First-principles data

Q: What does AM05 give for Fe$_2$VSn in Fm$\bar{3}$m, no. 225 (remark: in its own antiferromagnetic order)?
A: The magnetization M is 0.00 Bohr magnetons per atom.

Task: estimate the r²SCAN-L result for CsGeI$_3$ in R3m, no. 160.
Answer: a 8.438 Å and c-axis lattice parameter 10.838 Å
Experimentally, it has a = 8.358, c = 10.61 Å (293 K, diffraction).

Task: estimate the BEEF-vdW result for hexagonal TaB$_2$.
Answer: longitudinal wave velocity v$_l$ 6.84 km/s, transverse sound velocity v$_t$ 4.03 km/s and characteristic Debye temperature Θ 632 K
Experiment gives it a Debye temperature of 545 K.

Task: estimate the HSEsol result for CuCrO2 in R-3m.
Answer: cell volume per atom 10.6 Å³/atom
As measured, it has a volume of 10.91 Å³/atom (diffraction).

Q: What does HSEsol give for perovskite KNiF$_3$ in Pm$\bar{3}$m, no. 221?
A: The calculated VBM–CBM gap is 5.99 eV.
In the lab, it shows a band gap of 6.2 eV (cubic perovskite, approximate value).

Q: What does AM05 give for CaAlSiN3 in Cc?
A: The formation energy is -1.32 eV per atom.

Q: What does r²SCAN0 give for NaClO$_3$ in P2$_1$3, no. 198?
A: The C$_{33}$ is 60.5 GPa, the C$_{44}$ is 13.8 GPa and the C$_{66}$ is 13.8 GPa.
Measurements on it find a C44 of 12 GPa (single crystal, diffuse X-ray scattering).

Q: What does vdW-DF2 give for NbN in Fm-3m?
A: The bulk modulus K is 260 GPa.
Experiment gives it a bulk modulus of 319 GPa (on a polycrystal).

Task: estimate the r²SCANh result for phenakite-type Li$_2$MoO$_4$ (remark: of the electrons alone, at long wavelengths).
Answer: n 1.65 and linear birefringence 0.00497

Task: estimate the LAK result for Bi12TiO20 in I23.
Answer: cell volume per atom 17.0 Å³/atom
As measured, it has a volume of 16.09 Å³/atom (293 K, diffraction).

Q: What does HSE06+D3 give for CaCu5-type LaNi$_5$ in P6/mmm, no. 191?
A: The formation energy is -0.31 eV per atom.
Experimentally, LaNi5 (P6/mmm) has a formation enthalpy of -158.9 kJ/mol, or -0.2745 eV/atom (298 K).

Task: estimate the AM05 result for Cr$_2$O$_3$ in R$\bar{3}$c, no. 167.
Answer: bulk modulus K 211 GPa
Experiment gives Cr2O3 (R-3c) a bulk modulus of 232.5 GPa.